| compound | symmetry | case | observed | method | mean atomic volume [Å^3/atom] |
|---|---|---|---|---|---|
| tetragonal La2AuAgAl6 | P4mm | ε_[010] = -1%, uniaxial | - | DFT (PBEsol) | 20.5 |
| monoclinic CdZn2SSe2 | Cm | ε_[100] = +0.5%, uniaxial | - | Stillinger-Weber (force field) | 23.4 |
| GaAs | - | - | volume = 22.59 Å³/atom (diffraction) | GFN1-xTB (tight binding) | 24.1 |
| monoclinic TiGe2O6 | C2 | biaxial ε∥ = -1%, (010) plane | - | rigid-ion Morse (force field) | 17.2 |
| trigonal Ga3P2As | P3m1 | - | - | DFT (PBEsol) | 20.9 |
| Ta2Nb2V2C5N | Pm | -2% biaxial strain in the (001) plane | - | PET-OMat-S (machine-learned potential) | 11.1 |
| orthorhombic Ge2Si | Imm2 | - | - | DFT-LDA | 21.0 |
| rhombohedral ordered Hf0.2Ti0.8N | R-3m | - | - | PET-OMAD-S (machine-learned potential) | 9.7 |